First-principles data

We ran vdW-DF3-opt1 on La2ZrO5 (Cmcm, orthorhombic) and found that its calculated maximum bandgap in the neighbourhood of the Fermi energy is 3.516 eV and its calculated electronic gap between occupied and empty levels is 3.516 eV.
We ran DD-r2SCANH on a neutral platinum vacancy defect (7-fold site) in Nb4Pt5Ge5 (C2, monoclinic) (calculated in a cell of 28 atoms) and found that its calculated maximum bandgap in the neighbourhood of the Fermi energy is 0.859 eV and its calculated electronic gap between occupied and empty levels is 0.859 eV.
When Ag substituting for Mg (site 3 of 3) in Mg3Cd3S5Se (Pm) (1 in 6) is calculated with M05 (remark: doubtful: the moment doesn't fit the electron count, so bands are partly filled on this k-mesh), the calculated maximum bandgap in the neighbourhood of the Fermi energy is 2.779 eV, the calculated electronic gap between occupied and empty levels is 0.000 eV, the total spin moment ms of the cell is 0.750 Bohr magnetons and the maximum atom-resolved spin moment is 0.100 Bohr magnetons.
We ran HSE06 hybrid DFT on neutral arsenic on the antimony site (site 2 of 3) in Ga7AsSb6 (Imm2, orthorhombic) (calculated in a cell of 28 atoms) and found that its calculated maximum bandgap in the neighbourhood of the Fermi energy is 0.511 eV and its calculated electronic gap between occupied and empty levels is 0.511 eV.
We ran HSE06 hybrid DFT on a neutral Sb interstitial in LiCaSb (Pnma) (24-atom cell) and found that its calculated maximum bandgap in the neighbourhood of the Fermi energy is 0.309 eV and its calculated electronic gap between occupied and empty levels is 0.000 eV.
We ran mBJ on K2Te5 (C2/m, monoclinic) and found that its calculated maximum bandgap in the neighbourhood of the Fermi energy is 0.667 eV and its calculated electronic gap between occupied and empty levels is 0.667 eV.
When In substituting for Ga (next to 3 As and 1 Sb) in Ga5Al2As3Sb4 (Imm2) (1 in 10) is calculated with PBEsol0, the calculated maximum bandgap in the neighbourhood of the Fermi energy is 1.419 eV and the calculated electronic gap between occupied and empty levels is 1.419 eV.
When the neutral potassium self-interstitial in KNa2BiBr6 (R3, rhombohedral) (calculated in a cell of 30 atoms) is calculated with LC-ωPBE (remark: doubtful), the calculated maximum bandgap in the neighbourhood of the Fermi energy is 6.399 eV.
We ran evGW0@r2SCAN on a substitutional gold impurity at the indium site in ε-In2S3 (1/12 substitution) and found that its calculated maximum bandgap in the neighbourhood of the Fermi energy is 1.214 eV and its calculated electronic gap between occupied and empty levels is 1.214 eV. In experiments on undoped In2S3 (beta, tetragonal, I41/amd), the band gap is 2.0 eV (single crystal, optical absorption).
We ran DD-RSH-CAM on a substitutional germanium impurity at the gallium site (site 4 of 4) in ordered GaSe0.25S0.75 (P-6m2, hexagonal) (1/24 substitution) and found that its calculated maximum bandgap in the neighbourhood of the Fermi energy is 0.781 eV and its maximum atom-resolved spin moment is 0.174 Bohr magnetons.
When Sr3Lu4O9 (R3, rhombohedral) is calculated with HSE06 hybrid DFT, the calculated maximum bandgap in the neighbourhood of the Fermi energy is 4.986 eV and the calculated electronic gap between occupied and empty levels is 4.986 eV.
We ran OFR2 on Te (P3121, trigonal) and found that its calculated maximum bandgap in the neighbourhood of the Fermi energy is 0.455 eV and its calculated electronic gap between occupied and empty levels is 0.455 eV. In experiments on it, the band gap is 0.33 eV.
We ran r2SCAN+rVV10 on ordered MoSe1.5Te0.5 (Imm2, orthorhombic) and found that its calculated maximum bandgap in the neighbourhood of the Fermi energy is 0.873 eV and its calculated electronic gap between occupied and empty levels is 0.873 eV. When MoSe1.5Te0.5 (alloy, P63/mmc) is measured, the optical gap is 1.42 eV (1 layer, photoluminescence peak).
We ran DFT-LDA on benitoite-type BaSi4O9 and found that its calculated maximum bandgap in the neighbourhood of the Fermi energy is 4.420 eV and its calculated electronic gap between occupied and empty levels is 4.420 eV.
When the neutral chlorine self-interstitial in RbMgBiCl6 (P312, trigonal) (calculated in a cell of 27 atoms) is calculated with r2SCANh, the calculated maximum bandgap in the neighbourhood of the Fermi energy is 3.984 eV, the total spin moment ms of the cell is 1 Bohr magnetons and the maximum atom-resolved spin moment is 0.487 Bohr magnetons.
We ran optB88-vdW on a substitutional indium impurity at the strontium site in BaSr2AlO4F (I4/mcm, tetragonal) (1/8 substitution) and found that its calculated maximum bandgap in the neighbourhood of the Fermi energy is 2.888 eV and its calculated electronic gap between occupied and empty levels is 0.225 eV.